* lanthanum platinum germanide La3Pt3Ge (P-1), (0 1 0) face, 10.9 Å slab: HISS (remark: doubtful: it includes the strain energy of another functional's geometry) surface formation energy 0.8 J m⁻²
* Ca3Zn2Ga (P4/mmm): DFT-LDA (remark: doubtful: it includes the strain energy of another functional's geometry) ΔHf -0.3 eV per atom
* α-GeSe (Pnma), Co substituting for Ge, 1 in 16: DD-PBE0 theoretical widest band gap in the vicinity of the Fermi level 0.838 eV, theoretical occupied-unoccupied gap 0.838 eV, net spin magnetisation per cell 3 μ_B, largest atomic spin magnetic moment 2.307 μ_B [experiment: undoped GeSe (Pnma): band gap = 1.13 eV (single crystal, room-temperature absorption)]
* tantalum niobium vanadium nitride TaNb2VN4 (P3m1): DFT (PBEsol) (remark: without LO-TO splitting) maximum zone-center phonon frequency (no LO-TO splitting) 635 1/cm
* Zn4Cd2S3Te3 (P3m1), neutral sulfur vacancy (V_S) (next to 1 Cd and 3 Zn), 48-atom supercell, referenced to the pure elements: PET-MAD-S 1.6 (machine-learned potential) E_f 3.2 eV
* palladium cobalt nickel germanide PdCo2NiGe2 (P3m1), (11-20) face, 8.0 Å slab: DFT (PBEsol) DOS within ~0.2 eV of EF 0.882 states/eV per atom, spin polarization near EF -33.29 %, largest atomic spin magnetic moment 1.172 μ_B
* lithium niobium oxide LiNbO2 (R3m): r2SCAN+D3(BJ) ΔHf -2.6 eV per atom
* rhodium bismuth selenide RhBiSe (P213), (0 0 1) face, 9.4 Å slab: HSE06 hybrid DFT theoretical minimum vertical band gap 0.551 eV
* Ti-Au-Zn-Ga compound TiAuZnGa (P-1): r2SCAN meta-GGA bulk elastic modulus 132 GPa
* monoclinic HfO2 (P21/c), (110) surface, 10.8 Å film: DFT (PBEsol) theoretical VBM–CBM gap 3.9 eV [experiment: bulk HfO2 (monoclinic, P21/c): band gap = 5.7 eV]
* Ti-Ru-Ga compound Ti5Ru4Ga (P4/mmm), neutral ruthenium antisite on the gallium site (Ru_Ga), cell size N_atoms = 40: r2SCAN meta-GGA average displacement of first-nearest-neighbor atoms away from the defect site -0.016 Å, largest host-atom relaxation distance 0.028 Å
* YHOSe (P21/m), (010) surface, 17.8 Å film: HISS theoretical minimum vertical band gap 3.727 eV
* Co-Al compound CoAl3 (P-3m1), neutral cobalt vacancy (V_Co), 36-atom cell, Al-rich growth conditions: PET-OMat-S (machine-learned potential) E_f 0.5 eV
* Mg-Cu compound MgCu5 (R32), (10-10) face, 6.5 Å slab: BEEF-vdW WF 4.1 eV
* Au-Cu-In-Sn compound Au4CuInSn6 (P1), neutral tin vacancy (V_Sn) (next to 3 Au and 1 Cu), cell size N_atoms = 24: r2SCAN meta-GGA DOS within ~0.4 eV of EF 0.394 states/eV per atom
* Ba-Sn-Bi compound Ba2SnBi2 (P4/mbm), (1 0 0) face, 21.0 Å slab: MGGAC (remark: doubtful) DOS within ~0.2 eV of EF 0.338 states/eV per atom
* Al2In3P4As(0 1 0) slab (Imm2), 8.1 Å slab: HISS ionization energy 5.9 eV
* SnVS2Se2 (Pm), nanosheet, layer count 1: rev-vdW-DF2 ΔHf -0.5 eV per atom
* β-Y2Si2O7 (C2/m), Nb substituting for Si, 1 in 6: AM05 net spin magnetisation per cell 0.999 μ_B, largest atomic spin magnetic moment 0.629 μ_B
* Rh-Cu-Al compound Rh6CuAl5 (Cmmm), (0 1 0) face, 18.8 Å slab: DFT (PBEsol) surface formation energy 2.3 J m⁻²
* Ga3P2As(0 1 0) slab (Cc), 5.8 Å slab: HSE06 hybrid DFT CBM depth below vacuum 4.7 eV
* PbZrO3 (P21/c), neutral O vacancy (next to 3 Zr), 40-atom cell, from the pure elements: DFT (PBEsol) E_f 6.1 eV
* Mg-Pd-Ga compound Mg2Pd2Ga3, (001)-oriented film, ≈12-Å-thick layer, indices in the ordered crystal's lattice basis: DFT-LDA DOS within ~0.2 eV of EF 0.363 states/eV per atom
* YHfNi (P4/nmm), (101) surface, 14.6 Å film: HSE12 theoretical VBM–CBM gap 0.0 eV
* cesium lutetium telluride CsLuTe2 (P63/mmc), (11-20) face, 4.4 Å slab: PET-OMat-S (machine-learned potential) surface formation energy 0.2 J m⁻²
* Ba3PAs (Cmmm): r2SCAN meta-GGA lattice constant a 10.77 Å, cell length b 15.87 Å, lattice constant c 4.567 Å
* Sc6Cu5Zn (Cmmm): r2SCAN meta-GGA lattice constant a 4.598 Å, cell length b 13.79 Å, lattice constant c 6.510 Å, density ρ 5.252 g/cm³, mean nearest-neighbour distance 2.793 Å, shortest interatomic distance d_min 2.788 Å
* Mo-Ir compound MoIr8, (100)-oriented film, ~8 Å slab cut parallel to the {110} planes of the cubic parent structure: DFT (PBEsol) WF 5.0 eV
* Ti-In compound Ti3In (Fm-3m), neutral titanium vacancy (V_Ti) (next to 8 Ti), cell size N_atoms = 32: PBEsol+DMFT largest paramagnetic-state d-shell local moment at long times 1.200 μ_B, maximum short-time (τ = 0) d-shell moment 1.933 μ_B
* rhodium silver silicide Rh2AgSi (P4/mmm): DFT (PBEsol) elastic stiffness constant C13 150.3 GPa, elastic stiffness constant C33 252.5 GPa, elastic stiffness constant C44 86.25 GPa, Poisson's ratio (Voigt–Reuss–Hill average) 0.327, polycrystalline longitudinal sound velocity 5.437 km/s, polycrystalline transverse sound velocity 2.756 km/s
* Ir2Pt (Cmcm), Zn substituting for Pt, 1 in 12: HSE06 hybrid DFT DOS within ~0.4 eV of EF 0.779 states/eV per atom
* cotunnite-type EuCl2(0 1 0) slab, 4.4 Å slab: vdW-DF2 largest atomic spin magnetic moment 6.654 μ_B